First-principles data

At the r2SCAN level, rhombohedral Au4Pt13Sr2 [#166] shows a cell volume per atom of 18.4 Å³/atom. According to r2SCAN, hexagonal AuCN [#183] has a cell volume per atom of 17.4 Å³/atom. At the r2SCAN level, tetragonal FeRa3O5 [#97] shows a cell volume per atom of 18.8 Å³/atom. At the PBE level, monoclinic Ga3NbZr3Tb [#12] shows a cell volume per atom of 20.2 Å³/atom. According to vdW-DF3-opt2, P2Se2S [Cmc21] has a cell volume per atom of 24.5 Å³/atom. At the PBE level, Heusler AlZrPd2 [#225] shows a cell volume per atom of 16.9 Å³/atom. At the r2SCAN level, MoAs4 [C2/c] shows a cell volume per atom of 19.8 Å³/atom. According to r2SCAN, RbSbTeO6 [Imma] has a cell volume per atom of 14.7 Å³/atom. According to r2SCAN+rVV10, monoclinic Cr3LuSe6 [#12] has a cell volume per atom of 22.0 Å³/atom. At the r2SCAN level, cubic Zn5RuSc2 [#224] shows a cell volume per atom of 15.4 Å³/atom. According to r2SCAN+rVV10, β-Ni3Sb has a cell volume per atom of 12.5 Å³/atom. When Ni3Sb (Pmmn) is measured, the volume is 13.02 Å³/atom (diffraction). At the r2SCAN level, hexagonal PbF2 [#189] shows a cell volume per atom of 15.5 Å³/atom. Experiment gives PbF2 (Fm-3m) a volume of 18.02 Å³/atom (diffraction).